Ca2NiZn3Ge4 (space group P-4m2) was studied in r2SCAN, where its absorptive part ε2 of the interband dielectric function averaged from 800 to 2500 nm equals 27. Within r2SCAN, Ti₂NbAuC (space group P4/mmm) is found to have a mean atoms-in-molecules (AIM) charge on Ti of 1.49 e, a mean atoms-in-molecules (AIM) charge on Nb of 1.30 e, a mean atoms-in-molecules (AIM) charge on Au of -2.09 e and a mean atoms-in-molecules (AIM) charge on C of -2.19 e. Rb3RhO3 (space group Cmcm) was studied in r2SCAN, where its electron effective mass along the a axis equals 1.3 m0, its electron mass parallel to the b-axis equals 11 m0 and its electron effective mass along the c axis equals 25 m0. Mg₅RhAu₄ (space group P4/mmm) was studied in r2SCAN, where its optical reflectivity R at 450 nm equals 76 %, its optical reflectivity R at 550 nm equals 81 %, its optical reflectivity R at 633 nm equals 82 % and its optical reflectivity R at 650 nm equals 81 %. Within r2SCAN, CaYAuZn (space group P4mm) is found to have an E_form of -0.60 eV/atom. Within HSE06, Cs₃K₂AgSb₂ (space group R3̄m) is found to have a computed VBM–CBM gap of 1.76 eV. Experimentally, Ba2CuF6 (Cmce) has a volume of 15.09 Å³/atom (diffraction). Within r²SCAN+U, Ba₂CuF₆ (space group C2/m) is found to have a volume per atom of 14.6 Å³/atom. Within r²SCAN+rVV10 shifted to the HSE06 gap, Cs₂LiAlCl₆ (space group P3̄m1) is found to have a zero-frequency electronic refractive index of 1.71, an ion-clamped dielectric constant of 2.91, a refractive index n (λ = 589 nm) of 1.73, a Δn (long-wavelength limit) of 0.001, a refractive-index anisotropy at 589 nm of 0.001 and an Abbe's number of 53.